Simulation summary

[PET-MAD-S 1.6+D3(BJ) (machine-learned potential)] tetragonal Ba2Cd2BiAsF2 in #99, biaxial ε∥ = +0.5%, (001) plane: volume = 24.7 Å³ per atom
[PBE] cubic Zr3VN4 in #221: lattice constant a = 4.521 Å, density = 6.841 g/cm³, mean distance to the nearest neighbour = 2.260 Å, shortest distance from V to its first shell of neighbours = 2.260 Å, longest distance from V to its first shell of neighbours = 2.260 Å
[LDA] monoclinic GeSiO4 in #5, +1.5% (001) biaxial strain, out-of-plane dimension fixed: electron effective mass = 0.63 electron masses
[PBEsol] orthorhombic TiNiAl2 in #26, biaxial ε∥ = +3%, (100) plane: longest distance from Al to its first shell of neighbours = 3.033 Å, strain normal to the (100) plane = -2.156 %
[HSE06] tetragonal KScZr2O6 in #123: theoretical smallest direct gap = 3.437 eV
[PBE] tetragonal MgMnPt4 in #140: lattice constant a = 5.926 Å, lattice constant c = 11.06 Å
[PBE] cubic gallium antimonide (remark: without LO-TO splitting): highest zone-center phonon = 217 cm⁻¹; vs observed: highest zone-centre phonon = 226 cm⁻¹ (by Raman scattering, on a bulk sample)
[PET-OMAD-S (machine-learned potential)] tetragonal Cd2YCP in #99: formation energy = 0.00 eV per atom
[PBE+D3(BJ)] Mo2Se3Te in P3m1, +0.75% biaxial strain in the (0001) plane: strain normal to the (0001) plane = -0.310 %
[r2SCAN] trigonal TiVMoN3 in #156, at a pressure of 1.5 GPa: theoretical band gap = 0.00 eV
[PBEsol] cubic SrCaHfZrO6 in #216, at a pressure of 6 GPa: theoretical smallest direct gap = 3.506 eV
[LDA] trigonal AuAlS2 in #164: formation energy = -0.51 eV per atom